Simulation summary

rhombohedral C (R-3m), sheet, number of layers: 3 by DFT (PBE) -> work function 4.34 eV [lab value: C (graphene, P63/mmc): work function 4.34 eV (monolayer, film)]
orthorhombic TaMoC2 (Imm2), (100)-oriented surface, 7.4 Å slab by DFT (PBEsol) -> work function 4.13 eV
hexagonal Mg3Au (P63/mmc), (0001)-oriented surface, 12.8 Å slab by r2SCAN+rVV10 -> work function 3.43 eV
orthorhombic PdAuSn8 (C222), (010)-oriented surface, 5.8 Å slab by DFT (PBEsol) -> work function 4.17 eV
CuGaTe2 (R-3m), (11-20) surface, 6.1 Å film by DFT (PBE) -> work function 4.65 eV
orthorhombic Mo2Re (Fmmm), (001)-oriented surface, 6.6 Å slab by DFT (PBEsol) -> work function 4.82 eV
orthorhombic Ti2NiSn (Ama2), (100)-oriented surface, 9.1 Å slab by DFT (PBE) -> work function 4.15 eV
monoclinic HfTiGa2As2 (C2), (100)-oriented surface, 8.9 Å slab by DFT (r2SCAN) -> work function 4.32 eV
Pt2InAs (Pmn21), (100) surface, 3.7 Å film by DFT (PBE) -> work function 4.30 eV
rhombohedral Li3Ga2 (R-3m), (10-11)-oriented surface, 10.9 Å slab by DFT (PBEsol) -> work function 3.07 eV
cubic Ru3Sb (Pm-3m), (111)-oriented surface, 6.8 Å slab by DFT (PBEsol) -> work function 4.55 eV
TiSSe, Br substituting for Se in a sheet, 8.33% Br by DFT (PBE) (remark: doubtful) -> work function 5.38 eV
monoclinic HfSnSe2Te2 (Pm), sheet, number of layers: 2 by r2SCAN+D3(BJ) (remark: doubtful) -> work function 5.52 eV
monoclinic BiSb (P21/m), (010)-oriented surface, 8.9 Å slab by DFT (PBE) -> work function 4.11 eV
tetragonal V2MnFe (P4/mmm), (110)-oriented surface, 8.0 Å slab by BLYP -> work function 3.93 eV
tetragonal LaNi2Ge2 (I4/mmm), (100)-oriented surface, 8.3 Å slab by PW91 -> work function 3.71 eV
tetragonal CrAu4 (I4/m), (110)-oriented surface, 9.2 Å slab by DFT (PBE) -> work function 5.00 eV
TaNbP2 (Imm2), (010) surface, 5.0 Å film by DFT (PBE) -> work function 4.73 eV
tetragonal YPbPS (P4/mmm), (110)-oriented surface, 11.5 Å slab by DFT (PBEsol) -> work function 3.40 eV
merenskyite (PdTe2), (11-20)-oriented surface, 10.1 Å slab by DFT (PBEsol) -> work function 4.78 eV
orthorhombic CoCu3 (Cmcm), (001)-oriented surface, 5.3 Å slab by DFT (r2SCAN) -> work function 4.65 eV
trigonal PtCu2 (P-3m1), (11-20)-oriented surface, 6.7 Å slab by BLYP -> work function 4.51 eV
CsCl-type MgRh (Pm-3m), (110)-oriented surface, 8.7 Å slab by DFT (PBEsol) -> work function 4.31 eV
TaNb5N6 (P-62m), (10-10) surface, 8.9 Å film by DFT (PBE) -> work function 4.06 eV
trigonal Co2NiSi6 (P-3m1), (11-20)-oriented surface, 3.8 Å slab by DFT (PBE) -> work function 4.69 eV
NbV, (010) film, about 14 Å thick ({110} on the underlying cubic axes), with Cr for the outermost V by DFT (PBE) -> work function 4.37 eV
Te, (0001) film, approx. thickness 8 Å, S instead of the outermost Te by DFT (PBE) -> work function 5.31 eV
trigonal PtNiAl3 (P3m1), (11-20)-oriented surface, 4.1 Å slab by r2SCAN+rVV10 -> work function 4.84 eV
IrCu5 (C2/m), (100) surface, 6.3 Å film by DFT (PBE) -> work function 5.07 eV
orthorhombic ZrSn2 (Fddd), (010)-oriented surface, 7.3 Å slab by DFT (r2SCAN) -> work function 4.41 eV
orthorhombic Fe3CoPdNi (Amm2), (010)-oriented surface, 5.3 Å slab by r2SCAN+rVV10 -> work function 4.69 eV
hexagonal SrAlGe (P-6m2), (11-20)-oriented surface, 4.3 Å slab by DFT-LDA -> work function 3.62 eV